{"formula": "Al₃Cu₂Mo₃", "sg": "P3m1", "case": "on the lattice of Ta3Cu2Al3", "xc": "revTPSS", "density of states within about 0.2 eV of the Fermi energy [states/eV per atom]": 0.690}
{"formula": "IST", "sg": "Immm", "xc": "PBEsol", "density of states within about 0.2 eV of the Fermi energy [states/eV per atom]": 0.297}
{"formula": "B19 TiAu", "sg": "Pmma", "case": "-1% biaxial strain in the (100) plane", "xc": "HSE06", "density of states within about 0.2 eV of the Fermi energy [states/eV per atom]": 0.503, "spin polarisation near the Fermi level [%]": -16.33, "maximum local spin moment [μB]": 1.109, "strain energy per atom [meV/atom]": 3.116, "mean in-plane stress (negative in compression) [GPa]": -3.103, "observed": "unstrained TiAu (orthorhombic Pmma): ordered moment 0.15 μB (for Ti, neutron diffraction)"}
{"formula": "CuCo₂Zr₂", "sg": "Immm", "xc": "LDA", "density of states within about 0.2 eV of the Fermi energy [states/eV per atom]": 0.926}
{"formula": "InCaSeS", "sg": "R3m", "xc": "WC", "density of states within about 0.2 eV of the Fermi energy [states/eV per atom]": 0.743, "average band velocity magnitude at EF [10⁵ m/s]": 2.306}
{"formula": "ordered W₀.₅Mo₂.₅Nb", "sg": "I4/mmm", "xc": "PBEsol", "density of states within about 0.2 eV of the Fermi energy [states/eV per atom]": 0.487, "G_Hill [GPa]": 113.9, "Young's modulus E in the Hill approximation [GPa]": 298.2, "elastic stiffness constant C11 [GPa]": 463.6, "elastic stiffness constant C12 [GPa]": 159.5, "elastic stiffness constant C13 [GPa]": 158.9}
{"formula": "Co₂MoHf₂Ta", "sg": "Fmm2", "xc": "r2SCAN+rVV10", "density of states within about 0.2 eV of the Fermi energy [states/eV per atom]": 0.843}
{"formula": "ordered GeS₁.₅Te₀.₅", "sg": "Pm", "xc": "optB88-vdW", "density of states within about 0.2 eV of the Fermi energy [states/eV per atom]": 0.308}
{"formula": "VTi₃Zr₂O₂", "sg": "Imm2", "case": "-3.6% uniaxial strain along [010], other dimensions held", "xc": "r2SCAN+D3(BJ)+SOC", "density of states within about 0.2 eV of the Fermi energy [states/eV per atom]": 0.557, "strain energy per atom [meV/atom]": 17.72, "uniaxial stress (+ tensile, − compressive) [GPa]": -11.50}
{"formula": "Ti6HfAl", "sg": "P-6m2", "case": "+1% biaxial strain in the (0001) plane", "xc": "r2SCAN+SOC", "density of states within about 0.2 eV of the Fermi energy [states/eV per atom]": 0.828, "strain energy per atom [meV/atom]": 2.522, "mean in-plane stress (negative in compression) [GPa]": 2.220}
{"formula": "AuPt", "sg": "R3̄m", "case": "on the lattice of PtPd", "xc": "HSE06", "density of states within about 0.2 eV of the Fermi energy [states/eV per atom]": 0.331, "average band velocity magnitude at EF [10⁵ m/s]": 10.51}
{"formula": "BaAu", "sg": "R-3m", "xc": "r2SCAN", "remark": "doubtful", "density of states within about 0.2 eV of the Fermi energy [states/eV per atom]": 0.571, "average band velocity magnitude at EF [10⁵ m/s]": 4.007, "orientationally averaged unscreened plasma frequency [eV]": 2.824, "c-axis Drude plasma frequency [eV]": 2.762}
{"formula": "SrIrNiP2", "sg": "I-4m2", "case": "on the lattice of CaIrNiP2", "xc": "HSE06", "density of states within about 0.2 eV of the Fermi energy [states/eV per atom]": 0.331}
{"formula": "CuTi₃", "sg": "Pm3̄n", "case": "on the lattice of Ti3Pd", "xc": "r2SCAN", "remark": "doubtful: the average over energy may be far from the value at the Fermi level itself, and can even change the other way", "density of states within about 0.2 eV of the Fermi energy [states/eV per atom]": 1.172}
{"formula": "titanium diantimonide", "sg": "P4/nmm", "xc": "LDA", "density of states within about 0.2 eV of the Fermi energy [states/eV per atom]": 0.534}
{"formula": "MgPt2Ga", "sg": "P4/mmm", "xc": "TM", "density of states within about 0.2 eV of the Fermi energy [states/eV per atom]": 0.212, "average band velocity magnitude at EF [10⁵ m/s]": 11.01}
{"formula": "Nb₃TiB₄", "sg": "Pmm2", "xc": "r2SCAN", "density of states within about 0.2 eV of the Fermi energy [states/eV per atom]": 0.264}
{"formula": "IrLuSi₃", "sg": "I4mm", "xc": "HSE12s", "density of states within about 0.2 eV of the Fermi energy [states/eV per atom]": 0.198}
{"formula": "Ag₂Zr", "sg": "I4/mmm", "xc": "rVV10", "density of states within about 0.2 eV of the Fermi energy [states/eV per atom]": 0.595, "average band velocity magnitude at EF [10⁵ m/s]": 2.430}
{"formula": "Ni₂LaMgP₂", "sg": "P3̄m1", "case": "-1% biaxial strain in the (11-20) plane", "xc": "MS0", "density of states within about 0.2 eV of the Fermi energy [states/eV per atom]": 0.421, "strain energy per atom [meV/atom]": 2.501, "mean in-plane stress (negative in compression) [GPa]": -2.511}
{"formula": "ZnRhMg", "sg": "Amm2", "xc": "r2SCAN+rVV10", "density of states within about 0.2 eV of the Fermi energy [states/eV per atom]": 0.245}
{"formula": "CuSc₂Mg₂", "sg": "I4/mmm", "xc": "OFR2", "density of states within about 0.2 eV of the Fermi energy [states/eV per atom]": 0.706}
{"formula": "TiIrAl", "sg": "P-62m", "xc": "HISS+SOC", "density of states within about 0.2 eV of the Fermi energy [states/eV per atom]": 0.031}
{"formula": "Ga₄AlAs₂Bi₃", "sg": "Imm2", "xc": "TASK", "density of states within about 0.2 eV of the Fermi energy [states/eV per atom]": 0.009}
{"formula": "Cu₅Au", "sg": "P4/mmm", "xc": "PBEsol", "density of states within about 0.2 eV of the Fermi energy [states/eV per atom]": 0.279, "orientationally averaged unscreened plasma frequency [eV]": 8.078, "in-plane Drude plasma frequency [eV]": 7.947, "c-axis Drude plasma frequency [eV]": 8.333, "ρ × λ (directional average) [10⁻¹⁶ Ω m²]": 7.885, "resistivity–mean free path product in the basal plane [10⁻¹⁶ Ω m²]": 7.899}
{"formula": "ordered ScTe₀.₅S₀.₅", "sg": "P6₃/mmc", "case": "-3.6% biaxial strain in the (0001) plane", "xc": "LDA", "density of states within about 0.2 eV of the Fermi energy [states/eV per atom]": 0.258, "strain energy per atom [meV/atom]": 26.96, "mean in-plane stress (negative in compression) [GPa]": -6.114}
{"formula": "RhNaF₆", "sg": "R3̄", "xc": "mBEEF", "density of states within about 0.2 eV of the Fermi energy [states/eV per atom]": 0.656, "spin polarisation near the Fermi level [%]": -100, "maximum local spin moment [μB]": 1.209}
{"formula": "TiAl3-type InPd₃", "sg": "I4/mmm", "xc": "r2SCAN+rVV10", "density of states within about 0.2 eV of the Fermi energy [states/eV per atom]": 0.379, "average band velocity magnitude at EF [10⁵ m/s]": 6.953}
{"formula": "SrYSi", "sg": "I4/mmm", "case": "on the lattice of SrYGa", "xc": "r2SCAN+SOC", "density of states within about 0.2 eV of the Fermi energy [states/eV per atom]": 0.781}
{"formula": "NiBaPF", "sg": "P4/nmm", "xc": "HISS", "density of states within about 0.2 eV of the Fermi energy [states/eV per atom]": 0.278}
{"formula": "AgIr₂In₃", "sg": "P4/mmm", "xc": "HSE06", "density of states within about 0.2 eV of the Fermi energy [states/eV per atom]": 0.282}
{"formula": "Pd₂Ta", "sg": "Cmcm", "case": "-0.8% biaxial strain in the (001) plane", "xc": "PBEsol", "density of states within about 0.2 eV of the Fermi energy [states/eV per atom]": 0.513, "strain energy per atom [meV/atom]": 2.936, "mean in-plane stress (negative in compression) [GPa]": -3.567}